Calculated properties

Compound  Symmetry  Case  Method  Remark  Result  lab value
Ta₂Mo₃C₂N₃  No. 156  -  optB88-vdW  -  density of states within about 0.2 eV of the Fermi energy 0.213 states/eV per atom  -
Ta₃TiC₂  No. 164  -  MACE-MPA-0 (machine-learned potential)  -  heat of formation -0.7 eV per atom  -
Ba₂RhCu₂  No. 166  -  DFT (LDA)  doubtful: it includes the strain energy of another functional's geometry  heat of formation 0.0 eV per atom  -
AlSiTe3  C2/m  on the lattice of InSiTe3  MVS  -  computed band-gap energy 1.8 eV  -
In2GaP2Sb  P3m1  -  MS-B86bl  -  heat of formation -0.1 eV per atom  -
W₂ZnSi₃  No. 99  -  PET-OMat-S (machine-learned potential)  -  single-crystal elastic constant C44 135.2 GPa; Poisson's ratio (Hill) 0.273  -
NiSnF6  R-3  -3% uniaxial strain along [0001], other dimensions held  DFT (r2SCAN)  -  maximum spin magnetic moment on a single atom 1.769 Bohr magnetons; E_strained − E_unstrained 3.506 meV atom⁻¹; uniaxial stress (tension positive) -2.929 GPa  -
γ-Ni₂SiO₄  -  (110) plane strained biaxially by +0.8%  Hartree-Fock  -  average volume per atom 10 A^3/atom  unstrained Ni2SiO4 (Fd-3m): volume = 9.30 Å³/atom (293 K, diffraction)
NbRuMo₂  No. 216  -  DFT-PBEsol  without LO-TO splitting  highest-frequency Γ mode without LO–TO splitting 211 cm⁻¹  -
Sr₂ZrTiO₆  No. 12  -  SevenNet-0 (machine-learned potential)  without LO-TO splitting  highest-frequency Γ mode without LO–TO splitting 778 cm⁻¹  -
Cu₂CdSiSeTe₃  No. 8  -3% uniaxial deformation along [100]  hybrid DFT (HSE06)  -  average volume per atom 26 A^3/atom  -
Sr₄SnSe₅  No. 166  -  OFR2  -  electron band mass 0.32 m₀  -
Ba₂SrAg  No. 99  lattice parameters set to Ba₂SrZn values  DFT-PBEsol  -  computed band-gap energy 0.0 eV  -
Mg₃Sn₃Zn₂O₈  No. 99  -  DFT (r2SCAN)  doubtful  direction-averaged hole mass m_h (harmonic mean) 3.021 m₀  -
In₂SSeTe  No. 11  -  vdW-DF2  -  average volume per atom 32 A^3/atom  -
Sr₂IrCd  No. 8  (001) plane strained biaxially by +1.5%  hybrid DFT (HSE06)  -  computed band-gap energy 0.0 eV  -
Sc₃RbCu₂O₆  No. 12  -  hybrid DFT (HSE06)  -  average volume per atom 14 A^3/atom  -
Cd₅Hg₂S₆Se  No. 44  -2% uniaxial deformation along [100]  hybrid DFT (HSE06)  -  maximum distance from Se to its first-shell neighbors 2.650 Å; average transverse strain 0.697 %  -
InAl₅N₄As₂  No. 146  (0001) plane strained biaxially by +1.6%  PBE0  -  computed band-gap energy 2.2 eV  -
Sn₃MgO₄  No. 38  -  rVV10  without LO-TO splitting  highest-frequency Γ mode without LO–TO splitting 545 cm⁻¹  -
Cu2AlInW4O16  C2  -  hybrid DFT (HSE06)  -  heat of formation -1.9 eV per atom  -
TiMoPtCu  No. 47  -  WC  -  average volume per atom 14 A^3/atom  -
LiZrRhGe  No. 216  -  PET-MAD-S 1.6 (machine-learned potential)  without LO-TO splitting  highest-frequency Γ mode without LO–TO splitting 355 cm⁻¹  -
La₄Pt₂Si₅Ge  No. 42  -  PET-OMat-S (machine-learned potential)  -  average volume per atom 22 A^3/atom  -
GeSi₃C₄  No. 115  +3% uniaxial deformation along [001]  DFT (r2SCAN)  -  average volume per atom 11 A^3/atom  -
NiCuC4N4  Cmcm  -  CAM-B3LYP  -  maximum spin magnetic moment on a single atom 0.739 Bohr magnetons  -
PbSi₃  No. 187  -  rMS-RPBEl  -  computed band-gap energy 0.0 eV  -
LaZr₂Ni  No. 123  -  vdW-DF-cx  -  density of states within about 0.2 eV of the Fermi energy 1.300 states/eV per atom; ⟨v_F⟩ 2.555 10⁵ m/s  -
BaSi₂  No. 191  +0.5% uniaxial deformation along [112̄0]  BEEF-vdW  without LO-TO splitting  highest-frequency Γ mode without LO–TO splitting 415 cm⁻¹  BaSi2 (orthorhombic, Pnma): highest zone-centre phonon = 486 cm⁻¹ (film, Raman microscopy)
NaCl-type SrO  -  (110) plane strained biaxially by -2.4%  hybrid DFT (HSE06)  -  computed smallest valence-to-conduction band gap at the same k-point 4.764 eV  unstrained SrO (NaCl structure, Fm-3m): smallest direct gap = 5.79 eV (2 K, at X)
W₄VC₅  No. 187  -  hybrid DFT (HSE06)  doubtful: it includes the strain energy of another functional's geometry  heat of formation -0.2 eV per atom  -
LaRh₂Zn₃  No. 191  uniaxial strain ∥ [11̄00]: +2%, transverse dimensions constant  DFT-PBEsol  -  lowest ω_opt(Γ) (< 0 if imaginary) 84.91 cm⁻¹  -